First-principles data

| formula | space group | case | functional | volume per atom [Å³/atom] | lab value |
|---|---|---|---|---|---|
| monoclinic thallium strontium bismuth sulfide TlSr2BiS4 | P2/c | - | r2SCAN+rVV10 | 27 | - |
| tetragonal potassium sodium silver bromide KNa2AgBr4 | I-4m2 | - | r2SCAN+rVV10 | 27 | - |
| NaBaInAs2 | C2/m | - | HSE06 | 30 | - |
| rhombohedral cesium silver antimonide Cs3Ag3Sb2 | R-3m | - | PBE | 39 | - |
| orthorhombic hafnium diarsenide | Pnma | - | r2SCAN+rVV10 | 19 | - |
| BaCaCuGa | Amm2 | - | r²SCAN | 30 | - |
| TlAsTe2 | R-3m | - | HSE06+D3 | 29 | - |
| tetragonal intermetallic KBaPd4Bi4 | P4mm | - | r²SCAN | 26 | - |
| MgZn12 | C2/m | - | r²SCAN | 15 | - |
| monoclinic rhodium vanadate | Cc | - | r²SCAN | 10 | - |
| cubic indium(I) iodide | Fm-3m | - | r2SCAN+rVV10 | 41 | InI (Cmcm): volume 37.35 Å³/atom (diffraction) |
| Sn4O7 | Pm | no spin | r2SCAN+rVV10 | 13 | - |
| Cs2LiInF6 | Fm-3m | - | HSE06 | 17 | - |
| monoclinic technetium zinc gallium silicide Tc5ZnGa3Si6 | C2 | - | r²SCAN | 13 | - |
| Sn2OF2 | C2/m | - | r2SCAN+rVV10 | 18 | volume 18.87 Å³/atom (diffraction) |
| monoclinic TlIn3I2Br2 | P21/m | - | r2SCAN+rVV10 | 34 | - |
| triclinic NOBrF6 | P1 | - | r2SCAN+D4 | 15 | - |
| hexagonal magnesium silver antimonide Mg5Ag3Sb | P63/mcm | - | r²SCAN | 20 | - |
| rhombohedral niobium rhenium oxide NbReO6 | R3 | - | r²SCAN | 14 | - |
| rhombohedral Bi2GeI2 | R-3m | - | optB86b-vdW | 37 | - |
| trigonal lead bismuth selenide Pb2Bi2Se5 | P-3m1 | - | r2SCAN+rVV10 | 29 | - |
| trigonal vanadium sulfide V3S8 | P-3m1 | - | r²SCAN | 19 | - |
| Hf3AuN | Pm-3m | - | r²SCAN | 17 | - |
| trigonal strontium magnesium arsenide SrMg2As2 | P-3m1 | - | r²SCAN | 25 | - |
| trigonal LaThN2Cl | P3m1 | - | r²SCAN | 21 | - |
| orthorhombic AgBiSBr2 | Cmcm | - | optB86b-vdW | 26 | - |
| hexagonal Zr2PN | P63/mmc | - | r²SCAN | 15 | - |
| orthorhombic ScSeCl | Pmmn | - | rev-vdW-DF2 | 25 | - |
| trigonal ytterbium aluminum germanide YbAl2Ge2 | P-3m1 | - | r²SCAN | 21 | volume 21.38 Å³/atom (293 K, diffraction) |
| tetragonal tantalum rhenium sulfide TaReS | P4/nmm | - | r²SCAN | 17 | - |
| hexagonal intermetallic ThIrSn | P-62m | - | r²SCAN | 23 | - |
| tetragonal lithium strontium bismuth bromide LiSrBi2Br | P4/nmm | - | PBEsol | 28 | - |